HfSn3Se8 [P-3m1] by PBE0 -> theoretical bandgap energy 1.27 eV
CoNiIn2 [P4/mmm], -1.6% isotropic strain within the (001) plane by GGA-PBEsol -> net spin moment 0.14 μB/atom
GaAl2As3 [P3m1], +1% isotropic strain within the (0001) plane by SevenNet-0 (machine-learned potential) -> elastic strain energy 1.884 meV/atom, average in-plane stress (σ_xx + σ_yy)/2 (tensile > 0) 1.256 GPa
SiO2 [Pna21], +1.5% isotropic strain within the (001) plane by vdW-DF2 -> m_h* (harmonic average over directions) 2.748 m₀, elastic strain energy 1.435 meV/atom, average in-plane stress (σ_xx + σ_yy)/2 (tensile > 0) 1.039 GPa
HfZr2CN2 [P3m1], 8 GPa by GGA-PBE -> mean atomic volume 11.9 Å3/atom
Rb2AgTiF6 [Fm-3m] by SevenNet-l3i5 (machine-learned potential) -> mean atomic volume 17.8 Å3/atom
KLaRu2Se6 [P4/mmm] by MACE-MPA-0 (machine-learned potential) (remark: without LO-TO splitting) -> highest phonon wavenumber at q = 0 (without LO–TO splitting) 301 cm-1
In4P3Sb [Amm2] by r²SCAN -> mean atomic volume 28.0 Å3/atom
cubic double perovskite Ba2CaOsO6, 3 GPa by GGA-PBEsol -> DOS within ~0.2 eV of E_F 0.522 states/eV per atom, spin polarization around the Fermi energy 57.51 %, highest spin magnetic moment among all atomic sites 0.640 μB
Hf2SnSiO8 [I-4m2], -2.4% strain applied along the [110] axis by GGA-PBE -> average electron effective mass 0.54 m₀
HfZr2N3 [P-3m1] by r²SCAN -> mean atomic volume 11.9 Å3/atom
SnMgSe2 [R-3m] by GGA-PBEsol -> cell parameter a 4.048 Å, cell parameter along the c axis 19.98 Å, volumetric mass density 5.287 g/cm3, mean nearest-neighbor separation 2.821 Å
hexagonal InN by r²SCAN -> mean atomic volume 15.6 Å3/atom; vs lab value: volume 15.39 Å³/atom (diffraction)
CsCrNb2O7 [Pmc21] by PBE+U -> highest spin magnetic moment among all atomic sites 3.010 μB
MnCoSSe, sheet by r²SCAN (remark: doubtful) -> electron work function 4.56 eV
SnSi3O8 [R3m] by GGA-PBEsol (remark: without LO-TO splitting) -> highest phonon wavenumber at q = 0 (without LO–TO splitting) 1205 cm-1